RPBE predicts that the (11-21) facet of Y-Cu-Ag-In compound Y3CuAg2In3 (space group P-62m) has a RPBE adsorption energy of N of -1.01 eV.
Measurements on K2C2 (C2/m) find a volume of 32.07 Å³/atom (diffraction). r²SCAN+rVV10 gives the potassium carbide K2C2 (space group Immm) a cell volume per atom of 25.7 Å3/atom.
r2SCAN meta-GGA predicts that Si: silicon with 1 F, 1 Sb and 1 Si added, structure 2b91be has a ΔE vs. initial structure of -1.63 eV.
r²SCAN+rVV10 predicts that 3R-AlCuO2 has a formation energy from the elements of -2.34 eV atom⁻¹.
HSE06 hybrid DFT predicts that the cadmium gallium hafnium nitride CdGa2HfN4 (space group P3m1) has a cell volume per atom of 12.5 Å3/atom.
DFT (PBE) gives the (001) surface of LaTaN2 (space group P4/nmm) an electron work function of 3.25 eV.
r²SCAN+rVV10 gives the (0001) facet of LiOH (space group P-3m1) a γ_surf of 0.13 J m⁻².
r2SCAN meta-GGA predicts that ordered W0.5Mo0.5B (space group I41md) has a cell volume per atom of 10.3 Å3/atom.
HSE (33% exact exchange) defect energies in mass action predicts that GaSb grown in a hydrogen ambient (10^−3 bar, 520 °C, anion share 0) with Ge at a doping level of 10^20.45 cm⁻³ and given a post-growth anneal at 350 °C (remark: in holes, at the solubility limit) has a log10 of the maximum achievable doping in cm⁻³ of 20.13.
r²SCAN+rVV10 predicts that the barium platinum hydride Ba2PtH (space group P3m1) has a magnetic moment of 0.00 μ_B/atom.
Measurements on Sr2BN2F (orthorhombic) find a density of 3.933 g/cm³ (X-ray density). r2SCAN meta-GGA gives Sr2BN2F (space group Pnma) a mass per unit volume of 3.94 g/cm3, an energy relative to competing phases of -18 meV atom⁻¹ and an atomization energy per atom of 5.42 eV atom⁻¹.
RPBE predicts that the (11-21) surface of HoPdIn (space group P-62m) has a ΔE‡(N2* dissociation, RPBE) of 1.45 eV, a RPBE activation energy for N2 dissociation from the gas phase of 1.26 eV, a DFT-RPBE energy of side-by-side N2 dissociation products of -0.28 eV, a transition-state energy E_TS for dissociative adsorption of N2 with the RPBE functional of 1.26 eV and a RPBE molecular adsorption energy of N2 of -0.19 eV.
r2SCAN meta-GGA predicts that the lithium iridium selenide LiIrSe2 (space group P3m1) has a magnetic moment of 0.00 μ_B/atom.
HSE06+D3 gives CuAl2Te3I (space group Cm) a theoretical smallest direct band-gap energy E_g,dir of 2.02 eV, a mass per unit volume of 5.08 g/cm3 and an energy relative to competing phases of 27 meV atom⁻¹.
r2SCAN meta-GGA predicts that the barium aluminum niobium oxide Ba2AlNbO6 (space group Fm-3m) has a mass per unit volume of 6.42 g/cm3, an energy relative to competing phases of 10 meV atom⁻¹ and an atomization energy per atom of 6.34 eV atom⁻¹.
Our DFT code (r²SCAN) gives Ge-doped (10^17.9 cm⁻³) GaAs alloyed with 5% GaP and grown at 1000 °C with an anion share of 0 a log10 of the hole concentration in cm⁻³ of 17.97, an acceptor level E_A of 0.0363 eV and a thermodynamic supersaturation of -1.10 eV.
vdW-DF3-opt2 predicts that RhSeI (space group P63mc) has a magnetic moment of 0.00 μ_B/atom.
VASP (PBEsol with hybrid band edges) predicts that magnesium-doped CuGaSe2 with a dopant concentration of 10^19 cm⁻³, grown at 850 °C with anion and copper shares of 1 and 1 respectively (remark: in holes, at the solubility limit) has a log10 of the maximum achievable doping in cm⁻³ of 18.09.
PBEsol with the dimer method predicts that ballistically displaced In in InAs subjected to −2.5% strain has an energy barrier for return of 0.542 eV.
r²SCAN+rVV10 gives the (001) facet of RbSiHSe (space group P21/m) an ionization energy of 3.67 eV.
When NaAuGe (Imm2) is measured, the volume is 20.09 Å³/atom (diffraction). DFT (PBE) predicts that the sodium gold germanide NaAuGe (space group Imm2) has a cell volume per atom of 21.0 Å3/atom.
r2SCAN meta-GGA gives CaAgAl2 (space group Cmcm) a cell volume per atom of 20.4 Å3/atom.
r²SCAN+rVV10 predicts that the (0001) facet of Ba-Pt-Zn compound BaPtZn (space group P63/mmc) has a γ_surf of 0.92 J m⁻².
r2SCAN meta-GGA gives IrSe2 (space group C2/m) a mass per unit volume of 9.93 g/cm3, an energy relative to competing phases of 25 meV atom⁻¹, an atomization energy per atom of 4.45 eV atom⁻¹ and a density of states at the Fermi level of 0.22 per eV per atom.
r²SCAN+rVV10 predicts that NbO(PO4) (space group P4/n) has a magnetic moment of 0.00 μ_B/atom.
DFT (PBEsol) predicts that the −1.6%-strained Ir/Co1/Ni3/Co1/Pd1/Zn1 multilayer has a strain energy of the magnetic and capping layers of 2.41 J m⁻².
r2SCAN meta-GGA predicts that the Nd-Rh-Sn compound NdRhSn2 (space group Cmcm) has a cell volume per atom of 22.9 Å3/atom.
r2SCAN meta-GGA predicts that Pd5Ga3 (space group Pbam) has a magnetic moment of 0.00 μ_B/atom.
r2SCAN meta-GGA predicts that the Ni-Rh-Pt compound Ni2RhPt2 (space group P4/m) has a magnetic moment of 0.71 μ_B/atom.
r²SCAN+rVV10 predicts that the (10-12) surface of LiRaPt2Al2 (space group P63/mmc) has a γ_surf of 1.00 J m⁻².
Our DFT code (PBE) gives hBN with C on B(-1,-1) B(0,0) B(1,0) B(1,1) N(-1,-1) N(0,0) N(1,0) and Be on B(0,-1) at (0, +1)% strain a ZPL energy of 2.531 eV, a Huang-Rhys factor S of 0.614, a radiative lifetime of 2.71 ns and a triplet excitation energy of 2.30 eV.
r²SCAN+rVV10 predicts that NiAs-type MgPo (space group P63/mmc) has a theoretical VBM–CBM gap of 0.92 eV.